C8H4F4N2O4 (C2/c): theory against experiment

### Volume
| source | value | notes |
|---|---|---|
| experiment | 10.95 Å³/atom | 299 K, diffraction |
| r²SCAN+rVV10 | 10.24 Å³/atom | calculated |